Simulation summary

## In2Al3P3As2 (R3m)
r2SCAN results
remark: without LO-TO splitting
top optical phonon: 448 cm-1

## TlGaSSe (P6₃mc, No. 186)
rVV10 results
remark: without LO-TO splitting
top optical phonon: 267 cm-1

## SrFe₂C₂ (I4/mmm, No. 139)
MACE-MPA-0 (machine-learned potential) results
remark: without LO-TO splitting
top optical phonon: 584 cm-1

## In₃Al₃PN₅ (P3m1, No. 156)
MACE-MPA-0 (machine-learned potential) results
remark: without LO-TO splitting
top optical phonon: 738 cm-1

## Al5P4Sb (Cm), on the lattice of Ga5P4Sb
r2SCAN results
remark: without LO-TO splitting
top optical phonon: 444 cm-1

## triberyllium dinitride (Be₃N₂) (P6₃/mmc, No. 194), -1.2% biaxial strain in the (0001) plane
PBEsol results
remark: without LO-TO splitting
top optical phonon: 1101 cm-1

## Co7In (Fm-3m)
PET-OMat-S (machine-learned potential) results
remark: without LO-TO splitting
top optical phonon: 296 cm-1

## BaPdAgGa (R3m, No. 160)
HSE12s results
remark: without LO-TO splitting
top optical phonon: 162 cm-1

## CoPdNi4 (Cmmm), +1.5% biaxial strain in the (001) plane
EAM (force field) results
remark: without LO-TO splitting
top optical phonon: 290 cm-1

## Ba2La4SO7 (R3m)
PBEsol results
remark: without LO-TO splitting
top optical phonon: 457 cm-1

## Zn₇S₃Te₄ (Imm2, No. 44), +1.5% shear strain between [001] and [100]
Stillinger-Weber (force field) results
remark: without LO-TO splitting
top optical phonon: 458 cm-1

## GaBiO₄ (Cmmm, No. 65)
BEEF-vdW results
remark: without LO-TO splitting
top optical phonon: 637 cm-1

## PtNiAgAl₃ (P4mm, No. 99), on the lattice of PtNiCuAl3
r2SCAN results
remark: without LO-TO splitting
top optical phonon: 428 cm-1

## Lu2CoNi3 (R-3m)
HSE06 results
remark: without LO-TO splitting
top optical phonon: 272 cm-1

## YLu₂F₃Br₆ (C2/m, No. 12), -1% uniaxial strain along [001]
HSE06+D3(BJ) results
remark: without LO-TO splitting
top optical phonon: 524 cm-1

## WVC₂ (Pmm2, No. 25)
HISS results
remark: without LO-TO splitting
top optical phonon: 678 cm-1

## MgCd2ZnSTe3 (Amm2)
PET-OMat-S (machine-learned potential) results
remark: without LO-TO splitting
top optical phonon: 275 cm-1

## Rb₂SrSnTe₄ (I4̄2m, No. 121)
rev-vdW-DF2 results
remark: without LO-TO splitting
top optical phonon: 163 cm-1

## HfCuGeSi (P4/nmm, No. 129)
HSEsol results
remark: without LO-TO splitting
top optical phonon: 357 cm-1

## CsSn₂F₅ (I4/mmm, No. 139), on the lattice of CsPb2F5
r2SCAN results
remark: without LO-TO splitting
top optical phonon: 306 cm-1

## MnCoZn4 (P4/mmm)
HSE06 results
remark: doubtful; without LO-TO splitting
top optical phonon: 220 cm-1

## Hf₃TiBi₂P₂ (P3m1, No. 156)
PBEsol results
remark: without LO-TO splitting
top optical phonon: 396 cm-1

## WOCl4 (I4), +0.5% biaxial strain in the (001) plane
rVV10 results
remark: without LO-TO splitting
top optical phonon: 768 cm-1

## BaCuSn₃ (I4mm, No. 107), -1% biaxial strain in the (100) plane
HSE06 results
remark: without LO-TO splitting
top optical phonon: 167 cm-1

## Ba2Ir2Zn (Immm)
PET-OMat-S (machine-learned potential) results
remark: without LO-TO splitting
top optical phonon: 170 cm-1

## NaIF₆ (R3̄, No. 148)
PBEsol results
remark: without LO-TO splitting
top optical phonon: 561 cm-1

## GeSi₂ (I4̄m2, No. 119), -3% biaxial strain in the (001) plane
PBEsol results
remark: without LO-TO splitting
top optical phonon: 493 cm-1

## La₂InTe (P4/mmm, No. 123)
PET-OMat-S (machine-learned potential) results
remark: without LO-TO splitting
top optical phonon: 130 cm-1

## ZrSn₂S₅Se (P3m1, No. 156)
MACE-MPA-0+D3(BJ) (machine-learned potential) results
remark: without LO-TO splitting
top optical phonon: 346 cm-1

## gamma-TiAl (P4/mmm), -2% uniaxial strain along [001]
EAM (force field) results
remark: without LO-TO splitting
top optical phonon: 425 cm-1

## AlSb (P63/mmc), +2% biaxial strain in the (0001) plane
MACE-MPA-0 (machine-learned potential) results
remark: without LO-TO splitting
top optical phonon: 223 cm-1
measured: unstrained AlSb (F-43m): highest zone-centre phonon 319 cm⁻¹ (infrared reststrahlen reflectivity)

## TaPd2 (Immm), +3.6% biaxial strain in the (001) plane
PBEsol results
remark: without LO-TO splitting
top optical phonon: 209 cm-1